Computed values

Within DFT (LDA), SnGeSeS (Pm, no. 6) (superlattice with a 2 + 2 repeat) is found to have a calculated band gap of 0.55 eV.
Within HSE03, a freestanding sheet of AsSbSe2Te (bilayer, one layer rotated by 180°, Se directly above Se) (remark: doubtful) is found to have a valence band maximum below the vacuum level of 5.53 eV.
A freestanding sheet of tin ditelluride was studied in RPBE+D3, where its formation energy from the elements equals -0.03 eV per atom.
WMoCo3Ni3 (P3m1, no. 156) (superlattice with a 2 + 2 repeat) was studied in revPBE, where its D(E) averaged from about 0.4 eV below to about 0.4 eV above EF equals 0.982 states/eV per atom.
GaAlSe3 (Cc, no. 9) was studied in DFT (LDA) (remark: doubtful: it includes the strain energy of another functional's geometry), where its formation energy from the elements equals -0.64 eV per atom.
Within DFT-PBEsol, Cr2RhCo (Fm-3m) is found to have a ρ of 9.030 g/cm^3, an avg. NN distance rNN of 2.513 Å, a unit-cell edge length a of 5.804 Å and an average distance from Cr to its 8 nearest neighbors of 2.513 Å.
Within DFT-PBE, TaSnS2 (P63/mmc, no. 194) (remark: doubtful: it includes the strain energy of another functional's geometry) is found to have a formation energy from the elements of -0.89 eV per atom.
InGaSeS (Pm) (1 + 1 superlattice) was studied in PET-OMAD-S (machine-learned potential), where its formation energy from the elements equals -0.50 eV per atom.
A freestanding sheet of WSeTe (bilayer, 180° twist, Te on top of Se) was studied in DFT-HSE06 (remark: doubtful), where its valence band maximum below the vacuum level equals 5.67 eV.
Within DFT-PBEsol, ordered AlAs0.5P0.5 (P3m1, no. 156) (superlattice with a 3 + 3 repeat) is found to have a hole eff. mass (directional harmonic avg.) of 0.358 m_e.
Zr3Nb3Hg2 (P321, no. 150) (superlattice with a 3 + 3 repeat) was studied in SevenNet-0 (machine-learned potential), where its incompressibility equals 111 GPa.
Within MACE-MPA-0 (machine-learned potential), HfZrCN (P3m1, no. 156) (superlattice with a 3 + 3 repeat) is found to have a volume of 12.5 Å³ per atom.
ordered Ge0.5Si0.5O2 (I41md, no. 109) was studied in DFT-PBEsol, where its volume equals 8.6 Å³ per atom.
BaSrMnWO6 (F-43m, no. 216) (superlattice with a 1 + 1 repeat) was studied in DFT-PBEsol, where its volume equals 13.1 Å³ per atom.
Within DFT-PBE, yttrium orthoniobate (I-4m2, no. 119) is found to have a formation energy from the elements of -3.12 eV per atom.
Co2Ni2CuPd (P3m1, no. 156) (superlattice with a 2 + 2 repeat) was studied in DFT-PBE, where its volume equals 12.0 Å³ per atom.
Fe2NiPtB4 (Pm, no. 6) (superlattice with a 1 + 1 repeat) was studied in DFT-PBE, where its D(E) averaged from about 0.4 eV below to about 0.4 eV above EF equals 0.452 states/eV per atom, its spin polarization around the Fermi energy equals -13.87 % and its largest local spin magnetic moment μ_spin equals 0.519 μ_B.
Within Stillinger-Weber (force field), wurtzite zinc telluride (P63mc, no. 186) is found to have a volume of 28.4 Å³ per atom. Measurements on it find a volume of 27.59 Å³/atom (diffraction).
Within DFT-PBE, Ta2VN3 (P-6, no. 174) (remark: doubtful) is found to have a D(E) averaged from about 0.4 eV below to about 0.4 eV above EF of 0.205 states/eV per atom.
MnFeCoNi2 (Pm, no. 6) (superlattice with a 1 + 1 repeat) was studied in DFT (LDA), where its D(E) averaged from about 0.4 eV below to about 0.4 eV above EF equals 1.433 states/eV per atom, its spin polarization around the Fermi energy equals -16.12 % and its largest local spin magnetic moment μ_spin equals 2.755 μ_B.
Within DFT-HSE06, a freestanding sheet of Bi2Te2Se (bilayer, parallel stacking, Te over Bi) is found to have an electron affinity (EA) of 4.43 eV.
Within TPSS, a freestanding sheet of tungsten(IV) telluride (bilayer, 180° twist, Te above a hollow site) is found to have an electron affinity (EA) of 3.64 eV.
SrNaHg2 (Fm-3m, no. 225) was studied in DFT-r2SCAN, where its ρ equals 7.495 g/cm^3, its avg. NN distance rNN equals 3.327 Å, its unit-cell edge length a equals 7.683 Å and its average distance from Hg to its 8 nearest neighbors equals 3.327 Å.
Within DFT-PBE, cubic potassium metatantalate is found to have a unit-cell edge length a of 4.024 Å, a ρ of 6.829 g/cm^3, an avg. NN distance rNN of 2.179 Å and an average distance from K to its 12 nearest neighbors of 2.846 Å. Experimentally, KTaO3 (Pm-3m) has a = 3.99 Å (cubic perovskite) and a density of 7.022 g/cm³ (cubic perovskite, calculated from crystal structure).
Within HSE06@PBE, a freestanding sheet of InGaSeTe (bilayer, parallel stacking, Se above a hollow site) is found to have a calculated band gap of 1.63 eV.
Within PET-OMat-S (machine-learned potential), Ru2ZnSn (P4/mmm, no. 123) is found to have a volume of 15.3 Å³ per atom.
ZrNbCN (Pmm2, no. 25) (superlattice with a 4 + 4 repeat) was studied in DFT-PBE, where its D(E) averaged from about 0.4 eV below to about 0.4 eV above EF equals 0.388 states/eV per atom.
Within PBE+D3(BJ), a freestanding sheet of SnSiCS (bilayer, parallel stacking, Sn over S) (remark: doubtful) is found to have an electron affinity (EA) of 3.51 eV.
Within PET-OMat-S (machine-learned potential), GaAlAsP (Pc, no. 7) (superlattice with a 2 + 2 repeat) is found to have a volume of 22.2 Å³ per atom.
Within rev-vdW-DF2, a freestanding sheet of moly disulfide (bilayer, parallel stacking, S above a hollow site) (remark: doubtful) is found to have an electron affinity (EA) of 4.37 eV.
Within PBE+D3(BJ), CaMgCd2Cl8 (P21/m, no. 11) (superlattice with a 2 + 2 repeat) (remark: doubtful) is found to have a hole eff. mass (directional harmonic avg.) of 1.748 m_e.
In4AsPSb2 (P-42m, no. 111) (superlattice with a 1 + 1 repeat) was studied in DFT-PBEsol, where its volume equals 30.6 Å³ per atom.